First-principles data

orthorhombic C13H16Ru (P212121, #19) (P = 8 GPa) was studied in PET-MAD-S 1.6+D3(BJ) (machine-learned potential), where its mean atomic volume equals 6.4 Å^3/atom. As measured, C13H16Ru (P212121) at ambient pressure has a volume of 8.90 Å³/atom (150 K, diffraction).